PET-OMAD-S+D3(BJ) (machine-learned potential) run on Sb4Se3Te3 (space group P2/m, No. 10) finished: lowest ω_opt(Γ) (< 0 if imaginary) = 48.32 cm^-1
PET-OMat-S (machine-learned potential) run on ZnGeN2 (space group Ima2, No. 46) finished: volume per atom = 13.8 A^3/atom [measured: ZnGeN2 (Pna21): volume = 11.40 Å³/atom (diffraction)]
LDA run on SnS, 2D slab finished: harmonic mean of the directional hole effective masses = 0.157 m0
rev-vdW-DF2 run on WRe3Se3Te5 (space group P3m1) finished: net spin moment = 0.04 μB per atom